{"compound": "Ba2O6SbSn", "space_group": "No. 139", "method": "r2SCAN+rVV10", "atomic volume [A^3/atom]": 14.6}
{"compound": "C6MoScTi2W2", "space_group": "No. 160", "method": "r2SCAN meta-GGA", "net magnetization [μB per atom]": 0.00}
{"compound": "O6SnSrTi2", "space_group": "No. 225", "method": "r2SCAN meta-GGA", "calculated band gap [eV]": 1.69}
{"compound": "NaAlTe2", "space_group": "C2/c", "method": "r2SCAN meta-GGA", "atomic volume [A^3/atom]": 32.9}
{"compound": "As2CaO8Zr", "space_group": "No. 119", "method": "r2SCAN meta-GGA", "net magnetization [μB per atom]": 0.00}
{"compound": "As4CsFe4Na", "space_group": "No. 123", "method": "r2SCAN, for the best-conducting or the mean polarisation", "remark": "above a zero of ε1 at 0.75 eV that is too damped to count", "lowest plasmon energy ħω_p (highest-conductivity or averaged polarization) [eV]": 11.93}
{"compound": "NV3", "space_group": "No. 182", "method": "r2SCAN meta-GGA", "remark": "the magnetic order is undecided", "largest site-resolved magnetic moment [μ_B]": 0.08, "volume magnetization μ0M [T]": 0.09, "magnitude of the spin polarisation P at the Fermi energy [%]": 8, "energy change from FM to the most stable non-FM ordering [meV per magnetic atom]": 1}
{"compound": "BaCdSb2Zn", "space_group": "No. 62", "method": "HSE06+D3", "calculated smallest direct band-gap energy Eg,dir [eV]": 0.56, "density [g/cc]": 6.61, "E_hull (compound itself excluded from the hull) [meV atom⁻¹]": 16}
{"compound": "MgNi2O8V2", "space_group": "No. 64", "method": "r2SCAN meta-GGA", "largest site-resolved magnetic moment [μ_B]": 1.61, "volume magnetization μ0M [T]": 0.00, "energy change from FM to the most stable non-FM ordering [meV per magnetic atom]": -5}
{"compound": "Ge4Se5Zn", "space_group": "No. 160", "method": "r2SCAN+rVV10", "atomic volume [A^3/atom]": 23.2}
{"compound": "c-Zr3N4", "space_group": "I-43d", "system": "start: r²SCAN, carriers: electrons", "method": "G₀W₀@r2SCAN, with spin-orbit coupling where it matters, at 300 K", "conduction-band density of states mass from G₀W₀ [m₀]": 0.68}
{"compound": "H2MgO2Sr2", "space_group": "No. 139", "method": "HSE06 hybrid DFT", "net magnetization [μB per atom]": 0.00}
{"compound": "Ca4RuSi", "space_group": "No. 129", "method": "r2SCAN meta-GGA", "atomic volume [A^3/atom]": 31.9}
{"compound": "As2Ba2BrLa", "space_group": "No. 164", "system": "(0001) slab", "method": "r2SCAN meta-GGA", "surface energy per unit area [J/m2]": 0.37}
{"compound": "MgSi10C10", "space_group": "P3m1", "method": "DFT (PBEsol)", "ΔHf [eV per atom]": -0.23}
{"compound": "MoSeTe", "space_group": "No. 160", "method": "r2SCAN+rVV10", "bulk elastic modulus [GPa]": 45}
{"compound": "Tl2HgS2", "space_group": "P-1", "method": "r2SCAN+rVV10", "calculated smallest direct band-gap energy Eg,dir [eV]": 1.12}
{"compound": "rhombohedral O3PbZr", "space_group": "No. 160", "method": "r2SCAN+rVV10", "atomic volume [A^3/atom]": 14.6, "experiment": "O3PbZr (Pbam): volume = 14.27 Å³/atom (100 K, diffraction)"}
{"compound": "CuHfTe3Tl", "space_group": "No. 62", "method": "AMSET without the carriers' screening of phonons (r2SCAN's bands fitted to HSE06's, with spin-orbit coupling)", "electron mobility at 600 K (AMSET) [cm² V⁻¹ s⁻¹]": 17, "AMSET power factor at 600 K and optimal electron doping [μW/(cm K²)]": 25.0, "Seebeck coefficient calculated with AMSET at 600 K and an electron concentration of 10¹⁹ cm⁻³ [uV/K]": -464, "ZT at optimal n-type doping (T = 600 K, assumed κL)": 0.97, "μe (AMSET, 600 K, second-best axis) [cm² V⁻¹ s⁻¹]": 4, "1/τ_POP (electrons, pure crystal, 600 K) [per ps]": 199.7}
{"compound": "H5HoNiSr", "space_group": "No. 11", "method": "r2SCAN meta-GGA", "remark": "4f levels left out", "calculated band gap [eV]": 0.79}
{"compound": "LaCuO3", "space_group": "Pnma", "method": "r2SCAN+U", "bulk elastic modulus [GPa]": 93}
{"compound": "InS", "space_group": "C2/m", "method": "r2SCAN meta-GGA", "atomic volume [A^3/atom]": 27.5, "experiment": "InS (Pnnm): volume = 23.29 Å³/atom (diffraction)"}
{"compound": "CaO4Ti2", "space_group": "No. 63", "system": "(131) slab", "method": "r2SCAN meta-GGA", "surface energy per unit area [J/m2]": 1.19}
{"compound": "Mg2ZnSe6", "space_group": "P21/c", "method": "HSE06 hybrid DFT", "calculated band gap [eV]": 1.98}